DFT results

1. Cl4 Co1 Cu2 (space group #121): MACE-MPA-0 (machine-learned potential) energy of formation -0.59 eV/atom
2. Al4 As1 In1 P1 Sb3 (space group #1), ordered P1 structure with 60% unlike-atom pairs: DFT (LDA) (remark: doubtful: it includes the strain energy of another functional's geometry) energy relative to the Cm order 0.371 meV/atom
3. Cd1 Mg1 O4 Zn2 (space group #160), (11$\bar{2}$0) plane strained biaxially by +1%: DFT (LDA) volume 12.5 Å³/atom
4. Mn6FeAlO2 (space group Fm-3m): DFT (r2SCAN) volume 12.5 Å³/atom
5. Co1 Ru3 W1 (space group #8), +1% [001] uniaxial strain, lateral dimensions fixed: DFT (r2SCAN) density of states within about 0.2 eV of the Fermi level 0.951 states/eV per atom, energy relative to the unstrained cell 1.885 meV/atom, uniaxial stress, positive in tension 4.728 GPa
6. Cd1 O6 Se1 Ti1 (space group #163): PET-MAD-S 1.6 (machine-learned potential) elastic constant C44 37.09 GPa, Poisson's ratio (Hill average) 0.329, longitudinal speed of sound in a polycrystal 6.173 km/s, transverse speed of sound in a polycrystal 3.118 km/s, elastic Debye temperature 461.9 K
7. C31H16Br2N9 (space group P-1): r2SCAN+D3(BJ) lowest optical phonon at the zone centre (negative if imaginary) 20.89 cm⁻¹
8. Cs2InF5 (space group P4/mmm), +1.5% biaxial strain in the (001) plane: RS-DDH calculated band gap 9.85 eV
9. Pd1 Ru1 Si1 (space group #129), with the lattice vectors of CoPdSi: DFT-PBEsol reflectance at 589 nm 47.81 %, refractive index at 589 nm 2.163, extinction coefficient at 589 nm 2.564, refractive index at 193 nm 1.843, extinction coefficient at 193 nm 1.794
10. Co2 Hf1 In2 Ir2 Zr1 (space group #115), (001) plane strained biaxially by -0.8%: hybrid DFT (HSE06) calculated band gap 0.00 eV
11. Mo2 Se8 Ta1 W1 (space group #156): vdW-DF2 volume 23.9 Å³/atom
12. B1 Co2 (space group #140), under an applied pressure of 2.5 GPa: hybrid DFT (HSE06) volume 8.6 Å³/atom; vs experiment: B1 Co2 (I4/mcm) at ambient pressure: volume = 8.85 Å³/atom (diffraction)